Compound, Symmetry, Case, Theory, Remark, Result, measured
cubic Pt₇Pd, Fm3̄m, ε_biax = +0.75% in the (001) plane, r2SCAN meta-GGA, -, electronic density of states near the Fermi level (within about 0.2 eV) 1.839 states/eV per atom; strain energy Es 1.208 meV per atom; average of the two in-plane principal stresses (tension taken as positive) 1.597 GPa, -
CdMnGe, P4/nmm, -, HSEsol, -, theoretical Eg 0.00 eV, -
hexagonal Ga₂Al₃B₃As₈, P6̄m2, -, r2SCAN+D3(BJ), -, R(589 nm) 28.11 %; refractive index at 589 nm 2.171; optical extinction coefficient at a wavelength of 589 nm 1.423; refractive index at 193 nm 1.522; optical extinction coefficient at a wavelength of 193 nm 2.263, -
orthorhombic FeCo₄Cu₃, Pmmm, ε_biax = +2% in the (100) plane, r2SCAN-L, -, net magnetic moment μ 1.20 μ_B/atom, -
orthorhombic TiPtGe₂, Pmc2₁, +3% uniaxial strain parallel to [010], PET-OMat-S (machine-learned potential), doubtful: it relaxed to a cell whose proportions differ from the given one's by over 8%, V/N 17.1 A^3/atom, -
trigonal Zr₃Si₅C₈, P3m1, -, DFT-LDA, -, average electron effective mass 0.82 m_0, -
monoclinic RbKTe₅, Cm, -, MACE-MPA-0 (machine-learned potential), -, B0 13 GPa, -
orthorhombic InSbSTe₂, Imm2, -, HSE06 hybrid DFT, doubtful: it includes the strain energy of another functional's geometry, formation enthalpy -0.06 eV per atom, -
trigonal Cu₂Al₃, P3̄m1, +2.4% uniaxial strain parallel to [11̄00], HSE06 hybrid DFT, -, theoretical Eg 0.00 eV, -
rhombohedral FeCo₅Pd, R3m, -, r2SCAN meta-GGA, -, electronic density of states near the Fermi level (within about 0.2 eV) 0.862 states/eV per atom; spin polarization ratio near the Fermi energy -68.29 %; maximum local spin moment 2.830 μB, -
tetragonal BaAgGa₃, I4mm, [001]–[100] shear strain: +2.25%, DFT (PBEsol), -, electronic density of states near the Fermi level (within about 0.2 eV) 0.417 states/eV per atom; strain energy Es 1.355 meV per atom; tangential stress 0.841 GPa, -
rhombohedral Pb₃Hg₂S₄Te, R3m, -, DFT-LDA, -, theoretical Eg 0.00 eV, -
Pd2AuSn, P4/mmm, -, SCAN+rVV10, -, V/N 16.5 A^3/atom, -
trigonal Na₃Cu₃Zn₂NiO₆, P31m, -, DFT (PBEsol), -, V/N 11.7 A^3/atom, -
tetragonal VHfTaO₆, P4₂nm, -, DFT (PBEsol), -, formation enthalpy -2.98 eV per atom, -
tetragonal Ru₂Al₃, I4/mmm, -1.5% uniaxial strain parallel to [100], rSCAN, -, theoretical Eg 0.00 eV, -
tetragonal SrCaSe₄, P4/nbm, -, DFT-LDA, doubtful: the gap is so narrow that the bands may be inverted, reciprocal of the direction-averaged inverse hole effective mass 0.380 m_0, -
SbF3, P63/mmc, -, HSE03, -, average electron effective mass 4.97 m_0, -
Mo4CuGeC2, P-6m2, on the lattice of Mo4AuGeC2, MACE-MPA-0 (machine-learned potential), -, modulus of rigidity (Hill average) 66.52 GPa; aggregate Young's modulus Y (VRH) 174.3 GPa; C11 252.5 GPa; C12 106.6 GPa; C13 115.8 GPa; C33 199.8 GPa, -
rhombohedral Rh₂Pd₃, R3̄m, external pressure of 4 GPa, DFT (PBEsol), -, electronic density of states near the Fermi level (within about 0.2 eV) 1.679 states/eV per atom, -
orthorhombic Bi₂Se₃, Pnma, ε_biax = -0.75% in the (001) plane, GFN1-xTB (tight binding), doubtful: it relaxed to a cell whose proportions differ from the given one's by over 8%, V/N 25.0 A^3/atom, unstrained Bi2Se3 (Pnma): volume 28.11 Å³/atom (diffraction)
tetragonal In₃AlAs₂Sb₂, P4̄m2, "+3.6% strain along the [100] axis, no transverse cell relaxation", BEEF-vdW, -, theoretical Eg 0.00 eV, -
rhombohedral CaAgTeCl, R3̄m, -, HSE06+D3, -, theoretical Eg 2.61 eV, -
tetragonal Sc₃Mn₂Ag, P4/mmm, -, r2SCAN meta-GGA, doubtful: it relaxed to a cell whose proportions differ from the given one's by over 8%, net magnetic moment μ 1.08 μ_B/atom, -